When Cs3Rb3Bi2 (P3m1) (+1.6% biaxial strain in the (0001) plane, other dimensions held) is calculated with HSE06 hybrid DFT, the mean NN distance is 3.905 Å, the shortest center-to-vertex distance in the Cs coordination polyhedron is 3.942 Å and the d_max from Cs to its first coordination shell is 4.367 Å.

Experiment gives SbF3 (Ama2) a volume of 16.76 Å³/atom (diffraction). When SbF3 (P63/mmc) is calculated with DFT-LDA, the cell volume per atom is 11.6 Å³/atom.

We ran MS0 on BaIPZr (R3m) and found that its cell volume per atom is 29.6 Å³/atom.

When Pb2Cd2SnSe5 (R-3m) (R-3m order with 0% unlike pairs) is calculated with r2SCAN meta-GGA, the unit-cell edge length a is 4.219 Å, the unit-cell edge length c is 51.34 Å, the volumetric mass density is 7.258 g/cm3 and the mean NN distance is 2.944 Å.

We ran r2SCAN meta-GGA on Ba3FeO9Sn2 (P-3m1) (uniaxial [11-20] strain of +1.6%) and found that its magnetization M is 0.27 μ_B/atom.

When Au3Ga2Sr (P6/mmm) is calculated with HSE06 hybrid DFT, the formation energy from the elements is -0.47 eV per atom.

We ran HSE06 hybrid DFT on AlGaZn2 (C2/m) (remark: doubtful: it relaxed to a cell whose proportions differ from the given one's by over 8%) and found that its lowest optical phonon frequency at Γ (imaginary shown as negative) is 57.57 cm⁻¹.

When AlNi5 (Pmmn) is calculated with DFT (PBEsol), the electronic density of states near the Fermi level (within about 0.4 eV) is 1.347 states/eV per atom, the spin polarization P close to the Fermi level is -23.13 %, the Voigt–Reuss–Hill shear modulus is 93.36 GPa, the Hill Young's modulus EH is 244.3 GPa, the maximum site-projected spin moment is 0.264 μB and the ν_VRH is 0.309.

When SSe5Zr2 (Pm) is calculated with r2SCAN+D3(BJ), the hole effective mass mh* harmonically averaged over directions is 0.462 m0.

When BaBiLi (P63/mmc) (applied [0001]–[1-100] shear of +5.4%) is calculated with HSE06 hybrid DFT, the calculated minimum direct energy gap is 1.101 eV, the hole effective mass mh* harmonically averaged over directions is 0.179 m0, the elastic strain energy is 6.865 meV/atom and the τ is 1.329 GPa.

When Al2As5In3 (C2/m) is calculated with HSE06 hybrid DFT, the electronic density of states near the Fermi level (within about 0.2 eV) is 0.383 states/eV per atom.

When Nb6PbS16 (Amm2) (4 GPa) is calculated with r2SCAN meta-GGA, the electronic density of states near the Fermi level (within about 0.4 eV) is 0.244 states/eV per atom.

When Al2MgO4 (R3m) (uniaxial [11-20] strain of -3.6%) is calculated with HSE06 hybrid DFT, the calculated minimum direct energy gap is 6.628 eV, the elastic strain energy is 11.89 meV/atom and the uniaxial stress σ (positive in tension) is -11.47 GPa.

When InSb2Sn (P4/mmm) is calculated with HSE06 hybrid DFT (remark: without LO-TO splitting), the highest-frequency Γ mode without LO–TO splitting is 123 cm⁻¹.

We ran SG4 on Ag3Pt4Sn (I4/mmm) (-1.2% biaxial strain parallel to (110)) and found that its cell volume per atom is 15.9 Å³/atom.

We ran M06-SX on ScInS2 (R3m) and found that its calculated minimum direct energy gap is 2.458 eV.

We ran r2SCAN+SOC on LuAuTe2 (R-3m) and found that its cell volume per atom is 27.7 Å³/atom.

Measurements on unstrained Ba2Na2O2S4U (P-1) find a volume of 22.92 Å³/atom (100 K, diffraction). We ran DFT (PBEsol) on Ba2Na2O2S4U (P-1) (uniaxial [001] strain of +3.6%) and found that its cell volume per atom is 23.0 Å³/atom.

We ran DFT (PBEsol) on Mg2NbO6Sc (Fm-3m) and found that its cell volume per atom is 12.4 Å³/atom.

When cyclododecasulfur (S) (3 GPa) is calculated with r2SCAN+D3(BJ), the hole effective mass mh* harmonically averaged over directions is 1.144 m0.

When BLuPRu2 (Cmcm) is calculated with MACE-MPA-0 (machine-learned potential), the Voigt–Reuss–Hill shear modulus is 51.70 GPa, the Hill Young's modulus EH is 141.8 GPa, the ν_VRH is 0.372, the speed of sound (longitudinal, polycrystalline) is 5.191 km/s, the shear sound speed (polycrystalline) is 2.345 km/s and the θD^el is 320.7 K.

When MnPd6Ta (P4/mmm) is calculated with DFT (PBEsol), the shear sound speed (polycrystalline) is 2.776 km/s and the θD^el is 377.2 K.

We ran r2SCAN+rVV10 on Bi4SSeTe4 (R3m) (uniaxial [11-20] strain of +2%) and found that its cell volume per atom is 32.6 Å³/atom.

We ran r2SCAN meta-GGA on N3VZr2 (Immm) (uniaxial [100] strain of +1%) and found that its magnetization M is 0.34 μ_B/atom.